Simulation summary

formula & space group & system & method & remark & result & expt. \\
\hline
AsNS$_2$F$_6$ & C2/m & at 2 GPa & HSE06+D3 & - & a-axis lattice constant 9.257 Å; length of lattice vector b 6.248 Å; unit-cell parameter c 5.102 Å; ρ 3.005 g/cm^3; average nearest-neighbor distance 1.658 Å; shortest As–neighbor distance in the first coordination shell 1.735 Å & AsNS2F6 (C2/m): a = 9.554, b = 6.597, c = 5.302 Å (single crystal, 293 K, single-crystal X-ray diffraction, on the paper's own axes); AsNS2F6 (monoclinic, C2/m) at ambient pressure: density = 2.66 g/cm³ (single crystal, 293 K, X-ray density, X-ray diffraction) \\
Mn2Ni9Sb & P4/mmm & - & DFT-PBEsol & - & a-axis lattice constant 3.584 Å; unit-cell parameter c 10.61 Å; ρ 9.261 g/cm^3; average nearest-neighbor distance 2.478 Å & - \\
Pb$_2$FeNbO$_6$ & Fm$\bar{3}$m & - & DFT-HSE06 & not the ground state & a-axis lattice constant 7.978 Å; ρ 8.623 g/cm^3; average nearest-neighbor distance 2.148 Å; shortest Fe–neighbor distance in the first coordination shell 2.015 Å; longest Fe–X distance (X = first-shell neighbor) 2.015 Å & PbNb0.5Fe0.5O3 (alloy, rhombohedral perovskite, R3m): density = 8.47 g/cm³ (ceramic, 298 K, X-ray density, X-ray diffraction) \\
NbW$_4$Mo$_5$ & P4/mmm & - & DFT-r2SCAN & - & a-axis lattice constant 3.173 Å; unit-cell parameter c 15.88 Å; ρ 13.59 g/cm^3; average nearest-neighbor distance 2.740 Å & - \\
LiAlSiGeO$_6$ & P2 & - & DFT-HSE06 & - & a-axis lattice constant 5.306 Å; length of lattice vector b 5.613 Å; unit-cell parameter c 5.344 Å; ρ 2.768 g/cm^3; average nearest-neighbor distance 1.695 Å; β (conventional cell) 119.6 ° & - \\
C$_{16}$H$_{10}$HgN$_4$S$_4$ & C2 & -0.8% biaxial strain in the (001) plane & HSE06+D3 & - & a-axis lattice constant 23.04 Å; length of lattice vector b 5.039 Å; unit-cell parameter c 8.105 Å; ρ 2.187 g/cm^3; average nearest-neighbor distance 1.258 Å; shortest S–neighbor distance in the first coordination shell 1.631 Å & C16H10HgN4S4 (C2): a = 23.066, b = 5.003, c = 8.022 Å (single crystal, 105 K, single-crystal diffraction, on the paper's own axes) \\
Li$_2$AgTaSe$_2$S$_2$ & Fmm2 & - & DFT-HSE06 & - & a-axis lattice constant 8.234 Å; length of lattice vector b 8.314 Å; unit-cell parameter c 11.22 Å; ρ 4.537 g/cm^3; average nearest-neighbor distance 2.395 Å & - \\
MoCl$_6$ & P$\bar{3}$1m & - & HSE06+D3 & - & a-axis lattice constant 6.213 Å; unit-cell parameter c 5.697 Å; ρ 2.691 g/cm^3; average nearest-neighbor distance 2.277 Å; shortest Cl–neighbor distance in the first coordination shell 2.277 Å; longest Cl–X distance (X = first-shell neighbor) 2.277 Å & - \\
COS & R3m & - & HSE06+D3 & - & a-axis lattice constant 6.356 Å; unit-cell parameter c 5.884 Å; ρ 1.454 g/cm^3; average nearest-neighbor distance 1.290 Å & a = 6.21, c = 5.87 Å (F0_2, below 135 K) \\
RhBiSe & P2$_1$3 & - & DFT-HSE06 & - & a-axis lattice constant 6.292 Å; ρ 10.42 g/cm^3; average nearest-neighbor distance 2.588 Å; shortest Se–neighbor distance in the first coordination shell 2.542 Å; longest Se–X distance (X = first-shell neighbor) 2.727 Å & a = 6.283 Å, density = 10.47 g/cm³ (pyrite type, 298 K, ordered, X-ray density) \\
Pt$_2$Ni$_3$CuAl$_6$ & Amm2 & - & DFT-r2SCAN & - & a-axis lattice constant 2.939 Å; length of lattice vector b 5.954 Å; unit-cell parameter c 17.58 Å; ρ 8.550 g/cm^3; average nearest-neighbor distance 2.517 Å & - \\
Co$_2$Ag$_2$Cu$_3$ & R3m & at 3 GPa & DFT-PBEsol & - & a-axis lattice constant 2.611 Å; unit-cell parameter c 44.58 Å; ρ 9.923 g/cm^3; average nearest-neighbor distance 2.534 Å; shortest Co–neighbor distance in the first coordination shell 2.473 Å; longest Co–X distance (X = first-shell neighbor) 2.697 Å & - \\
NaYIn2I6 & R3 & - & DFT-PBEsol & - & a-axis lattice constant 8.279 Å; unit-cell parameter c 20.70 Å; ρ 4.472 g/cm^3; average nearest-neighbor distance 3.090 Å & - \\
YAuSnS$_3$ & Cmcm & +0.75% biaxial strain in the (001) plane & DFT-r2SCAN & - & a-axis lattice constant 4.079 Å; length of lattice vector b 14.26 Å; unit-cell parameter c 10.18 Å; ρ 5.622 g/cm^3; average nearest-neighbor distance 2.519 Å; shortest Au–neighbor distance in the first coordination shell 2.327 Å & - \\
In$_7$N$_3$Sb$_2$As$_2$ & P1 & at 1.5 GPa & DFT-r2SCAN & - & a-axis lattice constant 6.931 Å; length of lattice vector b 6.943 Å; unit-cell parameter c 6.969 Å; ρ 6.425 g/cm^3; average nearest-neighbor distance 2.359 Å; shortest In–neighbor distance in the first coordination shell 2.193 Å & - \\
CsAgCdTe$_2$ & I$\bar{4}$m2 & - & DFT-HSE06 & - & a-axis lattice constant 4.662 Å; unit-cell parameter c 15.97 Å; ρ 5.818 g/cm^3; average nearest-neighbor distance 3.124 Å & - \\
Co$_3$ZnMn$_8$O$_{16}$ & P$\bar{4}$m2 & - & PBE+U & - & a-axis lattice constant 6.218 Å; unit-cell parameter c 8.069 Å & - \\
Fe$_3$In$_4$ & C2/m & at 16 GPa & DFT-PBEsol & - & a-axis lattice constant 10.76 Å; length of lattice vector b 4.122 Å; unit-cell parameter c 5.384 Å; ρ 9.494 g/cm^3; average nearest-neighbor distance 2.436 Å; shortest In–neighbor distance in the first coordination shell 2.510 Å & - \\
In$_5$Ga$_3$Se$_7$S & P3m1 & at 1 GPa & HSE06+D3 & - & a-axis lattice constant 3.871 Å; unit-cell parameter c 32.85 Å; ρ 5.328 g/cm^3; average nearest-neighbor distance 2.547 Å; shortest In–neighbor distance in the first coordination shell 2.599 Å; longest In–X distance (X = first-shell neighbor) 2.767 Å & - \\
Ba$_2$Cu$_2$AsSbF$_2$ & P4mm & - & DFT-r2SCAN & - & a-axis lattice constant 4.326 Å; unit-cell parameter c 9.262 Å; ρ 6.096 g/cm^3; average nearest-neighbor distance 2.564 Å; shortest F–neighbor distance in the first coordination shell 2.629 Å; longest F–X distance (X = first-shell neighbor) 2.661 Å & - \\
Ag$_4$SnGeS$_6$ & Cm & at 8 GPa & DFT-PBEsol & - & a-axis lattice constant 6.419 Å; length of lattice vector b 11.64 Å; unit-cell parameter c 6.467 Å; ρ 5.887 g/cm^3; average nearest-neighbor distance 2.315 Å; average Sn-site bond length (4 nearest neighbors) 2.470 Å & - \\
C10H24Cu2N4O8 & P-1 & at 1 GPa & r²SCAN+D3(BJ) & not the ground state & a-axis lattice constant 5.980 Å; ρ 1.998 g/cm^3; average nearest-neighbor distance 1.180 Å; shortest H–neighbor distance in the first coordination shell 1.085 Å; longest H–X distance (X = first-shell neighbor) 1.097 Å; ΔV/V -4.975 % & - \\
TaW7 & P4/mmm & - & DFT-r2SCAN & - & a-axis lattice constant 4.505 Å; unit-cell parameter c 6.373 Å; ρ 18.84 g/cm^3; average nearest-neighbor distance 2.755 Å; shortest Ta–neighbor distance in the first coordination shell 2.768 Å; longest Ta–X distance (X = first-shell neighbor) 2.768 Å & - \\
Sn2TiO4 & P42/mbc & +1.5% uniaxial strain along [110] & DFT-r2SCAN & - & a-axis lattice constant 8.590 Å; unit-cell parameter c 5.921 Å; ρ 5.311 g/cm^3; average nearest-neighbor distance 2.016 Å; shortest Ti–neighbor distance in the first coordination shell 1.973 Å; longest Ti–X distance (X = first-shell neighbor) 1.989 Å & unstrained Sn2TiO4 (P42/mbc): a = 8.492, c = 5.923 Å (X-ray diffraction) \\
HfZrPt$_2$Pd$_4$ & P4/mmm & -0.8% biaxial strain in the (110) plane & DFT-r2SCAN & - & a-axis lattice constant 5.626 Å; unit-cell parameter c 4.005 Å; ρ 14.22 g/cm^3; average nearest-neighbor distance 2.806 Å; shortest Pt–neighbor distance in the first coordination shell 2.811 Å; longest Pt–X distance (X = first-shell neighbor) 2.834 Å & - \\
tetragonal Ag$_{2}$Ge$_{2}$Sm & I4/mmm, tetragonal & -2% biaxial strain in the (001) plane & DFT-PBEsol & - & a-axis lattice constant 4.198 Å; unit-cell parameter c 11.02 Å; ρ 8.747 g/cm^3; average nearest-neighbor distance 2.649 Å; shortest Ag–neighbor distance in the first coordination shell 2.608 Å; longest Ag–X distance (X = first-shell neighbor) 2.608 Å & unstrained Ag2Ge2Sm (I4/mmm): a = 4.226, c = 11.045 Å (powder X-ray diffraction of crushed crystals) \\
Pb₃STeSe & C2/m & biaxial ε∥ = +1.2%, (100) plane & DFT-HSE06 & - & a-axis lattice constant 22.61 Å; length of lattice vector b 4.450 Å; unit-cell parameter c 7.718 Å; ρ 7.827 g/cm^3; average nearest-neighbor distance 3.057 Å; shortest Pb–neighbor distance in the first coordination shell 2.952 Å & - \\
La$_2$YScO$_6$ & P2$_1$/c & +0.8% biaxial strain in the (001) plane & DFT-HSE06 & - & a-axis lattice constant 5.803 Å; length of lattice vector b 5.991 Å; unit-cell parameter c 10.07 Å; ρ 5.881 g/cm^3; average nearest-neighbor distance 2.190 Å; shortest Y–neighbor distance in the first coordination shell 2.242 Å & - \\
W2MoCo2Ni7 & C2/m & -1.5% biaxial strain in the (010) plane & DFT-r2SCAN & - & a-axis lattice constant 8.687 Å; length of lattice vector b 5.054 Å; unit-cell parameter c 6.849 Å; ρ 12.09 g/cm^3; average nearest-neighbor distance 2.462 Å; shortest W–neighbor distance in the first coordination shell 2.435 Å & - \\
C$_{16}$H$_{20}$S$_2$ & P$\bar{1}$ & - & r²SCAN+D3(BJ) & - & a-axis lattice constant 6.728 Å; length of lattice vector b 7.354 Å; unit-cell parameter c 7.730 Å; ρ 1.329 g/cm^3; average nearest-neighbor distance 1.156 Å; shortest H–neighbor distance in the first coordination shell 1.081 Å & - \\
Bi$_2$TeO$_6$ & Cmce & -1% uniaxial strain along [010] & DFT-r2SCAN & - & a-axis lattice constant 5.390 Å; length of lattice vector b 16.48 Å; unit-cell parameter c 5.403 Å; ρ 8.880 g/cm^3; average nearest-neighbor distance 2.059 Å; shortest Te–neighbor distance in the first coordination shell 1.866 Å & - \\
MoRu4Co3 & Cmm2 & at 3 GPa & DFT-r2SCAN & - & a-axis lattice constant 5.312 Å; length of lattice vector b 8.290 Å; unit-cell parameter c 4.594 Å; ρ 11.12 g/cm^3; average nearest-neighbor distance 2.552 Å; shortest Co–neighbor distance in the first coordination shell 2.529 Å & - \\